First-principles data

| Formula | Symmetry | System | Theory | Remark | Result | experimental value |
|---|---|---|---|---|---|---|
| ZnSb2 | I4122, tetragonal | keeping the CdSb2 lattice | GGA-PBEsol | - | lowest optical phonon at the zone centre (negative if imaginary) 44.45 cm⁻¹ | - |
| Mn2FeSn | F-43m, cubic | - | HSE | without LO-TO splitting | highest zone-center phonon 197 cm⁻¹ | - |
| AlBP2 | R3m, rhombohedral | - | PBEsol+D3(BJ) | - | volume 15.5 Å³ per atom | - |
| Hf4SnPbAs6 | I-42m | +0.8% biaxial strain in the (100) plane | GGA-PBEsol | - | volume 20.2 Å³ per atom | - |
| β-Ga2O3 | C2/m | +3% biaxial strain in the (010) plane | HSE | - | volume 11.0 Å³ per atom | unstrained Ga2O3 (C2/m): volume 10.44 Å³/atom (273 K, diffraction) |
| Fe2NiB2 | P2/m, monoclinic | - | r²SCAN | - | magnetic moment 1.01 μB per atom | - |
| chalcopyrite ZnSnSb2 | - | -2% strain applied along the [110] axis | PET-MAD-S 1.6+D3(BJ) (machine-learned potential) | - | volume 30.5 Å³ per atom | - |
| LuZnAl | Imma, orthorhombic | keeping the LaZnAl lattice | r²SCAN | - | electron-phonon coupling constant λ 0.513; electrons' mean free path at 300 K 5.300 nm | - |